Calculations on Ba2BrH3 (P-3m1) with r2SCAN yield a min. optical phonon freq. at Γ (imag. as negative) of 69.77 cm-1, a ⟨ε_∞⟩ of 3.933, a n_avg (long-wavelength limit, mean over directions) of 1.983 and a Δn (n_e − n_o) of -0.093.

With r2SCAN, we obtain for Nb (columbium) (Fddd) (at 3 gigapascals) an average volume per atom of 18.0 Å3/atom. Experiment gives Nb (Im-3m) at ambient pressure a volume of 17.98 Å³/atom (diffraction).

With revTPSS, we obtain for AlInPSb (Pmm2) (at the lattice parameters of InGaPSb) a computed smallest valence-to-conduction band gap at the same k-point of 0.384 eV.

With LDA, we obtain for Mo2WH3 (Cmcm) an average volume per atom of 8.5 Å3/atom.

Calculations on AsBN4Si (R3) with MACE-MPA-0 (machine-learned potential) yield a formation energy of -0.47 eV atom⁻¹.

With r2SCAN, we obtain for GeO4Sn (P2_12_12) a cell parameter a of 4.504 Å, a unit-cell parameter b of 5.029 Å, a lattice parameter c of 5.543 Å, a density of 6.754 g cm⁻³ and an average nearest-neighbor distance of 1.915 Å.

With PBEsol, we obtain for Cl3Cs2FH2 (Fmm2) (uniaxially strained by +1.2% along [100]) an average volume per atom of 27.4 Å3/atom.

Calculations on CrCuTa2 (Fm-3m) with GAM yield a formation energy of 0.21 eV atom⁻¹.

Calculations on Li4RaSb2 (R-3m) ((0001) biaxial strain, ε = +0.5%) with PBEsol yield a computed E_gap of 0.49 eV.

With B3LYP+SOC, we obtain for HgS4Zn3 (P-43m) a min. optical phonon freq. at Γ (imag. as negative) of 53.72 cm-1.

Calculations on FPrSe (P4/nmm) with HSE06 yield a m_h* (harmonic average over directions) of 0.443 m0 and a maximum local spin moment of 1.954 μ_B.

Calculations on CaMgSe2 (P4/mmm) (-1% biaxial strain in the (100) plane) with B3LYP yield a computed smallest valence-to-conduction band gap at the same k-point of 2.684 eV.